## ZrNi2In5 (I4/mmm), +0.5% biaxial strain in the (001) plane
vdW-DF2 results
volume: 21.4 Å3/atom

## AgBSe2 (I-42d)
PET-OMat-S (machine-learned potential) results
volume: 19.5 Å3/atom

## imiterite (Ag2HgS2) (P21/c, monoclinic)
PET-OMAD-S (machine-learned potential) results
volume: 19.8 Å3/atom
lab value: volume = 20.34 Å³/atom (diffraction)

## Ga2Se2Te (R3m)
rVV10 results
volume: 24.8 Å3/atom
lab value: Ga2Se2Te (I41md): volume = 28.26 Å³/atom (diffraction)